Calculated properties

monoclinic Mg2PbZnTe4 [No. 6] by PBEsol => atomic volume 32.8 Å^3/atom
hcp Ru [No. 194] by vdW-DF-cx => atomic volume 13.4 Å^3/atom [experiment: volume = 13.57 Å³/atom (diffraction)]